Computed values

B₂CLa (R3̄m), La-site Y (Y_La) (3-fold site), site fraction 1/6 | SevenNet-l3i5 (machine-learned potential) | ΔE_sub: -0.21 eV
(010)-oriented CeO₄Sr₂ surface (Pbam), d_slab = 10.3 Å | r2SCAN | theoretical minimum direct band gap: 2.714 eV
alpha-CTa₂ (P3̄m1), Ta-site Cu (Cu_Ta), site fraction 1/18 | r2SCAN+SOC | ΔE_sub: 3.35 eV
Fe₄HfTa (F4̄3m), Ta-site Nb (Nb_Ta), dopant: Nb, 25% | HISS | DOS within ~0.4 eV of EF: 0.326 states/eV per atom | spin polarisation in the vicinity of the Fermi level: 72.70 % | net spin magnetization integrated over the cell: 35.81 μ_B | max. atomic spin moment ms: 3.123 μ_B
Co₃Si (Pmmn) | HSEsol | total magnetic moment per atom: 1.23 μ_B/atom
Pd₆ScZr (P4/mmm), Zr-site Ti (Ti_Zr), site fraction 1/4 | HSE06 (remark: doubtful: it includes the strain energy of another functional's geometry) | ΔE_sub: 1.07 eV
Ru₂TaTi (Cmmm), Ru-site Mn (Mn_Ru) (site 1 of 2), site fraction 1/12 | HSE06 (remark: doubtful: it includes the strain energy of another functional's geometry) | ΔE_sub: 1.61 eV
CoScSn₄ (Fmmm), neutral H interstitial (Hᵢ), 24-atom host supercell, chemical potentials taken from the elemental phases | TPSS (remark: doubtful: it includes the strain energy of another functional's geometry) | formation energy: 0.16 eV
Ag2CdSiS4 (I-42m), (100) surface, 8.3 Å film | r2SCAN | theoretical band gap: 0.51 eV [measured: bulk Ag2CdSiS4 (Pmn21): band gap = 2.56 eV (powder, diffuse reflectance)]
Se₃Sn (P2₁/m) | r2SCAN | volume per atom: 28.8 Å3/atom
Al₂O₅Sr₂ (Ima2) | r2SCAN | CBM effective mass: 0.49 m_0
Mg2Pt3Pd8 (P-1), neutral Pt-on-Pd antisite (next to 2 Mg, 8 Pd and 2 Pt), 26-atom cell | r2SCAN | average outward breathing displacement of the defect's nearest neighbours: -0.003 Å | largest host-atom relaxation distance: 0.018 Å
HfS₂Se₂Zr (P2/m), neutral Hf-site vacancy (V_Hf) (next to 2 S and 4 Se), 24-atom host supercell, chemical potentials taken from the elemental phases | r2SCAN+rVV10 (remark: doubtful: it includes the strain energy of another functional's geometry) | formation energy: 7.87 eV
(112̄0)-oriented Al₄As₄InSb surface (R3m), d_slab = 4.1 Å | HISS (remark: doubtful: it includes the strain energy of another functional's geometry) | surface energy σ: 0.59 J m-2
Ti2Ga (Cmcm), Zr substituting for Ti (next to 4 Ga and 8 Ti), 1 in 24 | PBEsol | DOS within ~0.4 eV of EF: 1.052 states/eV per atom
BeCd2SeTe2 (I-4m2) | rev-vdW-DF2 | theoretical band gap: 0.87 eV
Co3PtNi2, (001) film, about 10 Å thick, with Cu for the outermost Co | r2SCAN (remark: doubtful) | spin polarisation in the vicinity of the Fermi level: -66.30 %
Cd2STe (Pmn21), (100) surface, 8.7 Å film | HSE06 | surface energy σ: 0.26 J m-2
HgMg₂Se₄Zn (I4̄) | HSE12s | E_mix (ref. Hg₃ZnSe₄ and Mg₃ZnSe₄, both I4̄2m): 1.307 meV atom⁻¹
Hg5ZnTe6 (P3m1), Ag substituting for Hg (site 3 of 5), 1 in 15 | r2SCAN | unit-cell edge length a: 4.578 Å | lattice parameter c: 22.45 Å | average distance from the impurity site to the 4 nearest atoms: 2.750 Å | ΔV_atom/V_atom: -1.104 %
Hg₃Te₅Zn₂ (I4̄m2) | HSE06 | theoretical band gap: 0.65 eV
(112̄0)-oriented As₂O₆Pd surface (P3̄1m), d_slab = 7.4 Å | r2SCAN (remark: doubtful: the cells may differ in a second way, such as a distortion that only some of them made, so their differences needn't come from the stated change) | surface energy σ: 0.96 J m-2
(112̄0)-oriented Hf₃RhS₆ surface (R3̄), d_slab = 9.1 Å | PBEsol | surface energy σ: 0.82 J m-2
In₄SSe₃, isolated sheet | HSE06 (remark: doubtful) | CBM depth below vacuum: 4.13 eV